Simulation summary

[r2SCAN meta-GGA] K₂PbCuCl₆ (Fm-3m), external pressure of 1 GPa: atomic volume = 26.7 Å3/atom
[DFT-LDA] ordered Ga₀.₅Al₀.₅As₀.₅Sb₀.₅ (P3m1): atomic volume = 25.6 Å3/atom
[PET-MAD-S 1.6 (machine-learned potential)] Si5Ge2CSn2 (Imm2): atomic volume = 20.9 Å3/atom
[SevenNet-l3i5 (machine-learned potential)] Ti₃Fe₅ (Im-3m): atomic volume = 12.6 Å3/atom
[DFT (PBE)] SbP₄TaO₁₀ (Pc), (010) in-plane biaxial strain of -1%: atomic volume = 15.3 Å3/atom
[SevenNet-l3i5 (machine-learned potential)] cubic cadmium sulfide (F-43m): atomic volume = 26.2 Å3/atom; vs measured: volume 24.81 Å³/atom (diffraction)
[DFT (PBEsol)] NaLaSn2O6 (I-42m), -2% biaxial strain in the (110) plane: atomic volume = 12.6 Å3/atom
[DFT (PBE)] ordered In₀.₇₅Al₀.₂₅Sb₀.₇₅As₀.₂₅ (Pmmm): atomic volume = 26.5 Å3/atom